{"formula": "HfAgRbTe3", "sg": "P21/m", "xc": "HSE06", "calculated band gap [eV]": 0.74}
{"formula": "vacancy-ordered double perovskite cesium zirconium chloride", "xc": "an optimally tuned hybrid with spin-orbit coupling", "calculated band gap [eV]": 6.82, "expt.": "Cs2ZrCl6 (Fm-3m): optical gap = 4.77 eV (nanostructure, UV-visible absorption onset)"}
{"formula": "CsPr(CO3)2", "sg": "C2/c", "xc": "HSE06", "remark": "4f levels left out", "calculated band gap [eV]": 6.00}
{"formula": "Ag2HgSiSeS3", "sg": "Pmn21", "xc": "HSE06", "calculated band gap [eV]": 1.39}
{"formula": "ordered Zr1.75Ti0.25MoO12P2", "sg": "P1", "xc": "HSE06", "calculated band gap [eV]": 4.57}
{"formula": "Al2SiTe", "sg": "I-42d", "xc": "r²SCANh", "calculated band gap [eV]": 1.70}
{"formula": "NiCaF6", "sg": "R-3", "xc": "r2SCAN", "calculated band gap [eV]": 2.33}
{"formula": "BiSb7Te12", "sg": "C2/m", "xc": "HSE06", "calculated band gap [eV]": 0.53}
{"formula": "ordered GeTe0.2Se0.8", "sg": "C2/m", "xc": "G0W0 with spin-orbit coupling", "calculated band gap [eV]": 0.14}
{"formula": "RhAsSe", "sg": "P213", "xc": "HSE06", "calculated band gap [eV]": 1.53}
{"formula": "ordered Mg0.5Cd0.5Te0.5Se0.4375S0.0625", "sg": "P1", "xc": "HSEsol", "calculated band gap [eV]": 1.76}
{"formula": "BaCo2(AsO4)2", "sg": "R-3", "xc": "r2SCAN", "calculated band gap [eV]": 1.17}
{"formula": "monoclinic YKRb2F6", "xc": "HSE06", "calculated band gap [eV]": 8.52}
{"formula": "Zr2Ir", "sg": "Pnma", "xc": "r2SCAN", "calculated band gap [eV]": 0.00, "expt.": "Zr2Ir (I4/mcm): band gap = 0 eV (a metal, no gap)"}
{"formula": "Dy4Se7", "sg": "P-4m2", "xc": "r2SCAN", "remark": "4f levels left out", "calculated band gap [eV]": 0.00}
{"formula": "weberite-type GaMgAg2F7", "xc": "HSE06", "calculated band gap [eV]": 3.81}
{"formula": "GdNaSe2", "sg": "R-3m", "xc": "r2SCAN", "calculated band gap [eV]": 2.33}
{"formula": "Ba2ZnP2O8", "sg": "P21/c", "xc": "an optimally tuned hybrid with spin-orbit coupling", "calculated band gap [eV]": 8.14}
{"formula": "BeZn3Se4", "sg": "I-42m", "xc": "an optimally tuned hybrid with spin-orbit coupling", "calculated band gap [eV]": 3.45}
{"formula": "TcSr2O4", "sg": "I4/mmm", "xc": "r²SCAN+rVV10", "calculated band gap [eV]": 1.44}
{"formula": "Pr2CuS", "sg": "Cmcm", "xc": "HSE06", "remark": "4f levels left out", "calculated band gap [eV]": 0.00}
{"formula": "AlSmSrO4", "sg": "Cmcm", "xc": "HSE06", "remark": "4f levels left out", "calculated band gap [eV]": 4.59}
{"formula": "GaNiFe2 inverse Heusler alloy", "xc": "r2SCAN", "calculated band gap [eV]": 0.00}
{"formula": "AuPt", "sg": "R-3m", "xc": "r2SCAN", "calculated band gap [eV]": 0.00, "expt.": "Au0.5Pt0.5 (alloy): band gap = 0 eV (metallic, no gap)"}
{"formula": "Cd16Hg15PbO32", "sg": "C2/m", "xc": "r²SCANh", "calculated band gap [eV]": 1.55}
{"formula": "TaGa4Mg3Ag8F28", "sg": "P1", "xc": "r2SCAN", "calculated band gap [eV]": 0.64}
{"formula": "V4Sr4O11", "sg": "C2", "xc": "HSE06", "calculated band gap [eV]": 2.65}
{"formula": "Zn8VSi7Sb16", "sg": "I-4", "case": "no spin", "xc": "HSEsol", "calculated band gap [eV]": 0.00}
{"formula": "Mn3TaHf2", "sg": "P4/mmm", "xc": "r2SCAN", "calculated band gap [eV]": 0.00}
{"formula": "CrCuAs2Se6", "sg": "C2", "xc": "r²SCAN+rVV10", "calculated band gap [eV]": 0.37}
{"formula": "Hf5N2", "sg": "C2/c", "xc": "LDA", "calculated band gap [eV]": 0.00}
{"formula": "HgRb2Se2", "sg": "Ibam", "xc": "r²SCAN+rVV10", "calculated band gap [eV]": 1.72}